Computed values

| Crystal | Space group | System | Method | Remark | Result | observed |
|---|---|---|---|---|---|---|
| Cu7Ag | I4/mmm, No. 139 | - | EAM (force field) | - | volume 13 Å³/atom | - |
| Pb2Ag5O6 | P-31m, No. 162 | N_{O} defect, 1 of 12 replaced | revTPSS | doubtful: it includes the strain energy of another functional's geometry | substitution energy 3.1 eV | - |
| Ti2Zr3Hf3N8 | Cm, No. 8 | neutral V_{Zr} defect (site 2 of 3), simulation box of 48 atoms | r2SCAN+D3(BJ)-ATM | - | density of states N(E) averaged over approximately EF ± 0.4 eV 0.313 states/eV per atom | - |
| PtCoSr2O6 | I4/m, No. 87 | - | HISS | - | maximum site-projected spin moment 2.424 μ_B | - |
| Rh3Lu3Li2NaSb3 | Imm2, No. 44 | - | AM05 | doubtful | mh* (harmonic average over directions) 0.239 m_e | - |
| Cs2NiPo2 | Immm | (010) surface, 8.4 Å film | HSE12 | - | calculated band gap 1.6 eV | - |
| SnAu3Sb2 | I4/mmm, No. 139 | - | HISS | - | calculated band gap 0.0 eV | - |
| Al2BPAs2 | P3m1, No. 156 | - | DFT (PBEsol) | - | calculated band gap 0.3 eV | - |
| fcc Pt | - | Mo_{Pt} defect, 1 of 27 replaced | optB86b-vdW | - | density of states N(E) averaged over approximately EF ± 0.4 eV 1.365 states/eV per atom | - |
| BeGeN2 | I-42d | - | OFR2 | - | calculated Eg^dir 3.399 eV | BeGeN2 (Pmc21): band gap = 4.9 eV (powder, diffuse reflectance) |
| NiCrMg6O8 | P4/mmm, No. 123 | neutral V_{Mg} defect (site 2 of 3), simulation box of 32 atoms | DFT (r2SCAN) | - | density of states N(E) averaged over approximately EF ± 0.4 eV 0.005 states/eV per atom; total spin moment per cell 10 μ_B; maximum site-projected spin moment 2.615 μ_B | - |
| In5NP2Sb2(11-20) | R3m, No. 160 | 6.3 Å thick film | DFT (PBEsol) | doubtful: the cells may differ in a second way, such as a distortion that only some of them made, so their differences needn't come from the stated change | calculated Eg^dir 0.566 eV | - |